Calculated properties

GdAu2Si2 [P4/nmm] was studied in BEEF-vdW, where its volume equals 19.4 Å³ per atom. Experiment gives GdAu2Si2 (I4/mmm) a volume of 18.30 Å³/atom (diffraction).